Computed values

formula; symmetry; theory; cell parameter a [Å]; unit-cell parameter b [Å]; unit-cell edge length c [Å]; lab value
orthorhombic Th₂S₃; Pnma; PBE0; 10.807; 3.920; 10.963; a = 10.99, b = 3.96, c = 10.85 Å (diffraction, on the paper's own axes)